Computed values

## monoclinic Li3BaGe2 (space group C2/m, No. 12)
DFT-r2SCAN results
incompressibility: 32 GPa

## Mg4Te3S (space group Pmm2)
r²SCAN+rVV10 results
incompressibility: 43 GPa

## orthorhombic Pt2HfSi (space group Cmcm, No. 63)
DFT-PBEsol results
incompressibility: 226 GPa

## monoclinic NaYI4 (space group P2/m, No. 10)
DFT-r2SCAN results
incompressibility: 8 GPa

## tetragonal TiNiIr2 (space group P4/mmm, No. 123)
DFT-r2SCAN results
incompressibility: 281 GPa

## Sr16Co7SnTe8O48 (space group P-1)
r²SCAN+U results
incompressibility: 136 GPa

## tetragonal Hf4AlP (space group I422, No. 97)
r²SCAN+rVV10 results
incompressibility: 141 GPa

## triclinic Bi7CrSi8O28 (space group P1, No. 1)
DFT-r2SCAN results
incompressibility: 91 GPa

## Cd2SiS4 (space group I-42m)
DFT-r2SCAN results
incompressibility: 38 GPa

## triclinic Zn7Au(O2)8 (space group P-1, No. 2)
DFT-r2SCAN results
incompressibility: 153 GPa

## Sn2SeS (space group Pmc21)
r²SCAN+rVV10 results
incompressibility: 32 GPa

## orthorhombic CsCuZrS3 (space group Cmcm, No. 63)
r²SCAN+rVV10 results
incompressibility: 47 GPa

## orthorhombic Lu3Ge4 (space group Cmcm, No. 63)
DFT-r2SCAN results
incompressibility: 86 GPa

## cubic ZnGa5O8 (space group F-43m, No. 216)
DFT-r2SCAN results
incompressibility: 189 GPa

## monoclinic Ba2MgSi2O7 (dibarium magnesium disilicate) (space group C2/c, No. 15)
DFT-r2SCAN results
incompressibility: 82 GPa
lab value: bulk modulus = 85 GPa (high-pressure synchrotron X-ray diffraction)

## rhombohedral CdAlSbS (space group R3m, No. 160)
DFT-r2SCAN results
incompressibility: 55 GPa

## tetragonal NbSe4 (space group P4/mcc, No. 124)
DFT-r2SCAN results
incompressibility: 56 GPa

## Pr2Cu5Al5 (space group Pmmm)
DFT-r2SCAN results
incompressibility: 100 GPa

## tetragonal Cr2Rh3 (space group I4/mmm, No. 139)
r²SCAN+rVV10 results
incompressibility: 210 GPa

## AsO2 (space group Pnma)
r²SCAN+rVV10 results
incompressibility: 44 GPa

## tetragonal Zr2GaSb3 (space group P-4m2, No. 115)
DFT-r2SCAN results
incompressibility: 97 GPa

## rhombohedral NaNi6Ge4 (space group R-3m, No. 166)
DFT-r2SCAN results
incompressibility: 152 GPa

## hexagonal Hf3SiC2 (space group P63/mmc, No. 194)
DFT-r2SCAN results
incompressibility: 190 GPa

## rhombohedral Y4AgS2 (space group R-3m, No. 166)
DFT-r2SCAN results
incompressibility: 70 GPa